Simulation summary

Mg₂SnGeP₄ (I4̄, #82)
functional: WC
hole conductivity effective mass (directional harmonic mean): 0.288 m0

BaSbAs (P21/m), +1% uniaxial strain along [001], other dimensions held
functional: GGA-PBEsol
remark: doubtful
electronic density of states near the Fermi level (within about 0.2 eV): 0.320 states/eV per atom

CrVZrN₃ (P3m1, #156), +1.5% (0001) biaxial strain, out-of-plane dimension fixed
functional: LDA
electronic density of states near the Fermi level (within about 0.2 eV): 0.553 states/eV per atom
spin polarization near EF: 0.13 %
maximum site-projected spin moment: 1.814 Bohr magnetons
MAE (positive for easy axis): 0.000 meV per atom
magnetocrystalline anisotropy energy per unit volume (positive values favor an easy axis): -0.003 MJ/m³
orbital contribution to the magnetic moment of the most magnetic element: -0.021 Bohr magnetons

As₆S₂Te₇ (C2/m, #12), lattice fixed to that of Sb₆S₂Te₇
functional: HLE16
calculated min. direct gap: 0.327 eV

Mn₂Pt₃Ni₃ (Cm, #8)
functional: PET-OMat-S (machine-learned potential)
remark: not the ground state
wavenumber of the lowest-lying optical phonon at the Brillouin zone centre (negative if imaginary): 49.99 cm⁻¹

open-framework elemental silicon (Si24) (Cmcm, #63), shear strain of +1.12% between the [010] and [100] directions
functional: HSE
calculated min. direct gap: 1.121 eV
strain energy Es: 0.460 meV per atom
shear stress τ: 0.609 GPa
lab value: unstrained Si (Cmcm): smallest direct gap = 1.51 eV (single crystal, optical absorption)

C₂H₆Cd (P2₁/c, #14), under 2 GPa pressure
functional: r²SCAN+D3(BJ)-ATM
hole conductivity effective mass (directional harmonic mean): 1.755 m0

Mn₇LiCu₄ (Pmm2, #25)
functional: SevenNet-0 (machine-learned potential)
E_form: 0.26 eV/atom

C8H6Te2 (P21/c), at 0.5 GPa
functional: r²SCAN
CBM effective mass: 1.94 m0

Li₂PtCl₆ (Fm3̄m, #225)
functional: SevenNet-0+D3(BJ) (machine-learned potential)
wavenumber of the lowest-lying optical phonon at the Brillouin zone centre (negative if imaginary): -197.1 cm⁻¹

B₅P₂AsSb₂ (R3m, #160)
functional: HSE
calculated min. direct gap: 1.919 eV

Ta₃Ru₃GeSi₂ (P6̄2m, #189), lattice fixed to that of Hf₃Ru₃GeSi₂
functional: HSE
electronic density of states near the Fermi level (within about 0.2 eV): 0.548 states/eV per atom